Cs2PdAuF6 [Fm-3m]; PET-MAD-S 1.6 (machine-learned potential); elastic constant C11: -278.1 GPa; elastic constant C12: 227.6 GPa; elastic constant C44: 15.82 GPa
ordered In0.75Ga0.25Se [P3m1]; PBE+D3(BJ); volume: 28 Å³ per atom
HfTiNb2N4 [P2/m]; PET-MAD-S 1.6 (machine-learned potential); lowest optical phonon at the zone centre (negative if imaginary): -234.2 cm⁻¹
TiNbVN3 [Imm2], +1.5% biaxial strain in the (100) plane; LDA; lattice constant a: 2.924 Å; lattice constant b: 4.275 Å; lattice constant c: 9.091 Å; density: 6.831 g/cm³; mean distance to the nearest neighbour: 2.072 Å; shortest distance from Ti to its first shell of neighbours: 2.034 Å
cubic perovskite SrTiO3; PET-OMAD-S (machine-learned potential); volume: 12 Å³ per atom; vs expt.: volume = 11.91 Å³/atom (diffraction)
HfZr5N6 [P-6m2], +2% biaxial strain in the (10-10) plane; r2SCAN; volume: 12 Å³ per atom
CdMg3S2Se2 [Cmm2], +1.5% biaxial strain in the (001) plane; PBE; calculated band gap: 2.2 eV
ordered Zr0.5Ti0.5O2 [P-4m2]; HSEsol; calculated band gap: 3.9 eV; vs expt.: Zr0.5Ti0.5O2 (alloy, Pbcn): band gap = 3.65 eV (diffuse reflectance at room temperature)
VMnN [I-4m2]; MACE-MPA-0 (machine-learned potential); elastic constant C44: 67.75 GPa; Poisson's ratio (Hill average): 0.185; longitudinal speed of sound in a polycrystal: 5.328 km/s; transverse speed of sound in a polycrystal: 3.312 km/s; elastic Debye temperature: 506.6 K
ZrSiC2 [P6_3mc]; PBE; hole mass (harmonic mean over directions): 0.730 m_e
GeSb2Te4 [R3m]; PET-OMAD-S (machine-learned potential) (remark: doubtful: it includes the strain energy of another functional's geometry); formation energy: -0.1 eV per atom; vs expt.: GeSb2Te4 (phase not stated): formation enthalpy = -92 kJ/mol, or -0.136 eV/atom
beta-Li3VO4; r2SCAN (remark: doubtful: it includes the strain energy of another functional's geometry); formation energy: -2.6 eV per atom
tetragonal GeO2; LDA; calculated smallest direct gap: 1.106 eV; vs expt.: band gap = 4.68 eV (rutile)
Mn [Im-3m]; PBEsol (remark: not the ground state); elastic constant C12: 253.0 GPa; elastic constant C44: 141.7 GPa; largest spin moment on one atom: 0.633 μB; vs expt.: Mn (I-43m): ordered moment = 1.7 μB (for Mn)
BaSrHfZrO6 [Pmmm]; SevenNet-l3i5 (machine-learned potential); volume: 15 Å³ per atom
MgCl2 [P42/mnm]; PBE; volume: 22 Å³ per atom; vs expt.: MgCl2 (P-3m1): volume = 22.68 Å³/atom (diffraction)